DFT results

LuB2C4 in Cmmm, no. 65 was studied in r2SCAN meta-GGA, where its density equals 6.00 g/cm³, its energy above competing phases equals 95 meV/atom, its cohesive energy equals 7.01 eV/atom and its states at Fermi level equals 0.14 per eV per atom. Within r2SCAN meta-GGA, NiPt3O6 in Cmmm is found to have a net magnetic moment of 0.00 μB/atom. Within r²SCAN+U, NdCu3FeTi3O12 in R-3 (remark: 4f moments left out) is found to have a net magnetic moment of 0.10 μB/atom. TlReO4 in I41/amd was studied in r2SCAN meta-GGA, where its volume equals 20.9 Å³/atom. In the lab, TlReO4 (P21/c) shows a volume of 18.22 Å³/atom (diffraction). Rb2ZnSiS4 in I-42m, no. 121 was studied in r²SCAN+rVV10, where its formation energy equals -1.18 eV/atom. the lanthanum chromium oxide LaCr3O6 in R-3, no. 148 was studied in r²SCAN+U, where its formation energy equals -2.67 eV/atom. lithium trifluoroberyllate in P21/c, no. 14 was studied in r²SCAN0, where its calculated least direct gap equals 12.20 eV, its density equals 2.68 g/cm³ and its energy above competing phases equals -1 meV/atom. the gadolinium silicide Gd3Si5 in P-62m, no. 189 was studied in DFT (PBE), where its volume equals 20.3 Å³/atom. Within r2SCAN meta-GGA, cubic nickel diarsenide is found to have a formation energy of -0.26 eV/atom. Within HSE06 hybrid DFT, the cesium yttrium tungsten oxide CsYW2O8 in P-3m1, no. 164 is found to have a calculated least direct gap of 6.37 eV, a density of 4.48 g/cm³ and an energy above competing phases of -23 meV/atom. Within DFT (PBE), the manganese cobalt arsenide MnCoAs in P4/nmm, no. 129 is found to have a density of 7.83 g/cm³, a cohesive energy of 4.19 eV/atom and a states at Fermi level of 0.83 per eV per atom. sodium sulfhydrate in R3m, no. 160 was studied in G0W0 from r²SCAN, before the exciton, where its calculated band gap by G0W0, before the exciton equals 5.80 eV. the lithium molybdenum fluoride LiMoF4 in P2/c, no. 13 was studied in r2SCAN meta-GGA, where its net magnetic moment equals 0.00 μB/atom. the lanthanum yttrium scandium oxide La2YScO6 in R3, no. 146 was studied in r2SCAN meta-GGA, where its net magnetic moment equals 0.00 μB/atom. the manganese palladium hydride MnPd3H in Pm-3m, no. 221 (transition: Curie) was studied in PBE force theorem, mean field, where its mean-field Curie temperature by the force theorem equals 316 K. gadolinium sesquioxide in Fddd, no. 70 was studied in DFT (PBE), where its formation energy equals -3.27 eV/atom. As measured, Gd2O3 (Ia-3) has a formation enthalpy of -434 kcal/mol (298 K). Within r2SCAN meta-GGA, the iron aluminum vanadium oxide FeAl2VO6 in R3, no. 146 is found to have a density of 4.61 g/cm³, an energy above competing phases of 57 meV/atom and a cohesive energy of 6.05 eV/atom. the gadolinium nickel boride GdNi3B2 in P6/mmm, no. 191 was studied in r2SCAN meta-GGA, where its net magnetic moment equals 1.30 μB/atom. Mo2Sb3Se4 in P3, no. 143 (no spin) was studied in r²SCAN+rVV10, where its volume equals 26.7 Å³/atom. TmB2C2 in P4/mbm was studied in DFT (PBE) (remark: 4f moments left out), where its net magnetic moment equals 0.00 μB/atom. IrSeI in C2/m, no. 12 was studied in r²SCAN+D4, where its volume equals 25.6 Å³/atom. Within r²SCAN+U, cobalt(II) metasilicate in P21, no. 4 is found to have a volume of 13.2 Å³/atom. When CoSiO3 (Pbca) is measured, the volume is 10.62 Å³/atom (diffraction). TiWB2 in Pmc21 was studied in r2SCAN meta-GGA, where its bulk modulus equals 294 GPa. Within HSEsol, the cesium actinium bromide Cs2AcBr5 in Pnma, no. 62 is found to have a calculated band gap of 5.63 eV.